Computed values

As measured, unstrained ZnSe (wurtzite, P63mc) has a band gap of 2.8 eV (300 K, direct). At the HSE06 hybrid DFT level, 2H-zinc selenide (+2% (11-20) biaxial strain, out-of-plane dimension fixed) shows a theoretical band gap of 2.21 eV.
Experimentally, LaRuSn3 (Pm-3n) has a volume of 23.34 Å³/atom (diffraction). At the vdW-DF-cx level, LaRuSn3 in I4mm, no. 107 shows a volume of 25.1 Å³ per atom.
In the lab, CsPbI3 (Pnma) shows a volume of 44.51 Å³/atom (295 K, diffraction). At the SCAN+rVV10 level, cesium lead iodide (CsPbI3) in R-3c, no. 167 shows a volume of 48.0 Å³ per atom.
According to HSEsol, TaNbW2C2 in P3m1 has a DOS near E_F (about ±0.2 eV) of 0.304 states/eV per atom.
At the AM05 level, LaCO in C2/m shows a volume of 17.0 Å³ per atom.
According to DFT-LDA, Ti2AlN MAX phase (+1% uniaxial deformation along [1-100]) has a DOS near E_F (about ±0.2 eV) of 0.448 states/eV per atom, an energy difference ΔE with respect to the unstrained lattice of 1.142 meV atom⁻¹ and an applied uniaxial stress (σ > 0 for tension) of 2.980 GPa.
According to HSE03, Sr2Mg2Au2Si3Ge in C2, no. 5 has a theoretical band gap of 0.00 eV.
According to HSEsol, Al5P4Sb in R3m, no. 160 has a theoretical band gap of 0.45 eV.
According to DFT (PBEsol), ZrHf2Ru3 in P4/mmm, no. 123 has a resistivity ρ at 300 K of 6.1 micro-ohm cm.
In the lab, Se (P3121) shows a band gap of 1.86 eV. At the MS-PBEl level, trigonal selenium in P3_121, no. 152 shows a theoretical band gap of 1.13 eV.
According to mBEEF, KBaSb in P6_3/mmc, no. 194 has an effective mass of electrons of 0.36 m_0.
At the WC level, K2YO6Br in Fm-3m, no. 225 (lattice parameters set to K2YO6I values) shows a theoretical minimum vertical band gap of 0.399 eV.